Simulation summary

1. MnO2 (space group Pbca): r²SCAN+U, quasi-harmonic to first order mean linear thermal expansion at 300 K by r2SCAN+U 5.0 10⁻⁶/K, mean linear thermal expansion from 300 to 1000 K by r2SCAN+U 6.7 10⁻⁶/K, mean Grüneisen parameter at 300 K by r2SCAN+U 1.02, thermal pressure coefficient at 300 K by r2SCAN+U 3.04 MPa/K [lab value: MnO2 (P42/mnm): linear thermal expansion coefficient = 8.53 10⁻⁶/K (powder, 298 to 673 K, high-temperature in situ X-ray diffraction in air)]
2. potassium ferrite (space group #122): r²SCAN+U, quasi-harmonic to first order mean linear thermal expansion at 300 K by r2SCAN+U 12.7 10⁻⁶/K, mean linear thermal expansion from 300 to 1000 K by r2SCAN+U 14.1 10⁻⁶/K, mean Grüneisen parameter at 300 K by r2SCAN+U 0.96, thermal pressure coefficient at 300 K by r2SCAN+U 2.06 MPa/K
3. AlCrB2O6 (space group #148): r²SCAN+U, quasi-harmonic to first order mean linear thermal expansion at 300 K by r2SCAN+U 5.0 10⁻⁶/K, mean linear thermal expansion from 300 to 1000 K by r2SCAN+U 6.8 10⁻⁶/K, mean Grüneisen parameter at 300 K by r2SCAN+U 1.10
4. NiMo2O7 (space group R-3): r²SCAN+U, quasi-harmonic to first order mean linear thermal expansion at 300 K by r2SCAN+U 11.8 10⁻⁶/K, mean Grüneisen parameter at 300 K by r2SCAN+U 0.31, thermal expansion along a at 300 K by r2SCAN+U 18.6 10⁻⁶/K, thermal expansion along b at 300 K by r2SCAN+U 18.6 10⁻⁶/K, thermal expansion along c at 300 K by r2SCAN+U -1.6 10⁻⁶/K
5. MoNaCs2F6 (space group #225): r²SCAN+U, quasi-harmonic to first order mean linear thermal expansion at 300 K by r2SCAN+U 28.6 10⁻⁶/K, mean Grüneisen parameter at 300 K by r2SCAN+U 1.59
6. Fe(OH)3 (space group Cc): r²SCAN+U+rVV10, quasi-harmonic to first order mean linear thermal expansion at 300 K by r2SCAN+U 17.9 10⁻⁶/K, mean Grüneisen parameter at 300 K by r2SCAN+U 1.11